Li2ZnSn (F-43m); r2SCAN; atomic volume: 16.9 Å³/atom [experiment: Li2ZnSn (Fm-3m): volume 18.38 Å³/atom (diffraction)]